Computed values

[DFT (r2SCAN)] Ba2ScAsO6 (space group Fm-3m): bulk-to-shear modulus ratio = 1.52, longitudinal acoustic velocity = 6.92 km s⁻¹, shear sound velocity = 4.10 km s⁻¹, mean sound velocity vm = 4.54 km s⁻¹, θD = 577 K, κ_min = 1.5 W/mK
[r2SCAN+rVV10] NaGdCl4 (space group P-1): bulk-to-shear modulus ratio = 1.87, longitudinal acoustic velocity = 3.47 km s⁻¹, shear sound velocity = 1.94 km s⁻¹, mean sound velocity vm = 2.16 km s⁻¹, θD = 220 K, κ_min = 0.48 W/mK
[r2SCAN+rVV10] SrCd2As2 (space group P-3m1): bulk-to-shear modulus ratio = 1.70, longitudinal acoustic velocity = 4.04 km s⁻¹, shear sound velocity = 2.32 km s⁻¹, mean sound velocity vm = 2.58 km s⁻¹, θD = 261 K, κ_min = 0.56 W/mK
[r2SCAN+rVV10] WMoSe3S (space group P-6m2): bulk-to-shear modulus ratio = 1.41, longitudinal acoustic velocity = 3.69 km s⁻¹, shear sound velocity = 2.23 km s⁻¹, mean sound velocity vm = 2.46 km s⁻¹, θD = 270 K, κ_min = 0.61 W/mK
[DFT (r2SCAN)] AgCuF4 (space group C2/c): bulk-to-shear modulus ratio = 3.15, longitudinal acoustic velocity = 3.99 km s⁻¹, shear sound velocity = 1.88 km s⁻¹, mean sound velocity vm = 2.12 km s⁻¹, θD = 271 K, κ_min = 0.80 W/mK
[DFT (r2SCAN)] CuS3O9 (space group Cc): bulk-to-shear modulus ratio = 2.98, longitudinal acoustic velocity = 4.30 km s⁻¹, shear sound velocity = 2.07 km s⁻¹, mean sound velocity vm = 2.33 km s⁻¹, θD = 290 K, κ_min = 0.82 W/mK
[DFT (r2SCAN)] La8RhGa2 (space group C2/m) (remark: metallic, and in good metals electrons carry most of the heat): bulk-to-shear modulus ratio = 3.11, longitudinal acoustic velocity = 2.79 km s⁻¹, shear sound velocity = 1.32 km s⁻¹, mean sound velocity vm = 1.49 km s⁻¹, θD = 142 K, κ_min = 0.31 W/mK
[DFT (r2SCAN)] BaSnO3 (space group P21/c): bulk-to-shear modulus ratio = 2.08, longitudinal acoustic velocity = 5.10 km s⁻¹, shear sound velocity = 2.76 km s⁻¹, mean sound velocity vm = 3.08 km s⁻¹, θD = 371 K, κ_min = 0.97 W/mK [measured: BaSnO3 (Pm-3m): transverse speed of sound 3.82 km/s (polycrystal, 95% dense, 295 K, ultrasonic pulse-echo), Debye temperature 497 K (single crystal, calorimetric, flux-grown, undoped); BaSnO3 (cubic, Pm-3m): longitudinal speed of sound 6373 m/s (ceramic, ultrasonic pulse-echo)]
[DFT (r2SCAN)] C15 ScIr2 (space group Fd-3m) (remark: metallic, and in good metals electrons carry most of the heat): bulk-to-shear modulus ratio = 2.21, longitudinal acoustic velocity = 5.15 km s⁻¹, shear sound velocity = 2.74 km s⁻¹, mean sound velocity vm = 3.06 km s⁻¹, θD = 357 K, κ_min = 0.91 W/mK
[DFT (r2SCAN)] Na6P4O10·4H2O (space group P-1): bulk-to-shear modulus ratio = 1.93, longitudinal acoustic velocity = 5.52 km s⁻¹, shear sound velocity = 3.06 km s⁻¹, mean sound velocity vm = 3.41 km s⁻¹, θD = 453 K, κ_min = 1.3 W/mK
[DFT (r2SCAN)] SrPt2P (space group P6222) (remark: metallic, and in good metals electrons carry most of the heat): bulk-to-shear modulus ratio = 3.98, longitudinal acoustic velocity = 3.92 km s⁻¹, shear sound velocity = 1.70 km s⁻¹, mean sound velocity vm = 1.92 km s⁻¹, θD = 211 K, κ_min = 0.56 W/mK
[DFT (r2SCAN)] BaCaPt2Sn4 (space group Amm2) (remark: metallic, and in good metals electrons carry most of the heat): bulk-to-shear modulus ratio = 2.50, longitudinal acoustic velocity = 3.30 km s⁻¹, shear sound velocity = 1.68 km s⁻¹, mean sound velocity vm = 1.89 km s⁻¹, θD = 191 K, κ_min = 0.43 W/mK